Q: What does PET-MAD-S 1.6 (machine-learned potential) give for CdHg2Te4Zn (R3m, no. 160)?
A: The shear modulus (Hill average) is 13.90 GPa, the Young's modulus (Hill average) is 37.42 GPa, the elastic constant C11 is 62.50 GPa, the elastic constant C12 is 30.41 GPa, the elastic constant C13 is 26.54 GPa and the elastic constant C33 is 73.29 GPa.

Task: estimate the DFT (r2SCAN) result for CuGa2Te4 (P-42m).
Answer: volume 29.5 Å³ per atom

Task: estimate the SevenNet-0 (machine-learned potential) result for AgCu6Ni (P2/m, no. 10) (at 2.5 GPa).
Answer: volume 12.3 Å³ per atom

Task: estimate the DFT (r2SCAN) result for americium phosphide (AmP) (R-3m, no. 166) (remark: not the ground state).
Answer: net magnetic moment 0.00 μB per atom

Task: estimate the PBEsol+DMFT result for nickel oxide (NiO) (R-3m, no. 166) (+1.5% uniaxial strain along [1-100]).
Answer: largest lasting moment of a d shell in the paramagnet 1.879 μB and largest instantaneous moment of a d shell 1.909 μB

Q: What does DFT (PBEsol) give for Li3AcSb2 (P-3m1) (on the lattice of Li3AcBi2)?
A: The calculated smallest direct gap is 0.732 eV.

Q: What does r2SCAN+D3(BJ) give for C16H30Si2 (P-1, no. 2) (at 1 GPa)?
A: The calculated band gap is 3.82 eV.

Task: estimate the rVV10 result for C16H6F4N2O2 (P21/c, no. 14) (at 6 GPa).
Answer: lowest optical phonon at the zone centre (negative if imaginary) 60.02 cm⁻¹

Measurements on GeO2 (P42/mnm) find a formation enthalpy of -2.004 eV/atom (298.15 K).
Task: estimate the optPBE-vdW result for argutite (germanium dioxide).
Answer: formation energy -1.78 eV per atom

Task: estimate the DFT-LDA result for InAlAsSb (P4/mmm).
Answer: formation energy -0.01 eV per atom

Task: estimate the DFT (r2SCAN) result for Mo2Ru2W (I4mm, no. 107).
Answer: volume 15.2 Å³ per atom

Q: What does PBEsol+SOC give for Au4MnS4 (I-42m)?
A: The net magnetic moment is 0.40 μB per atom.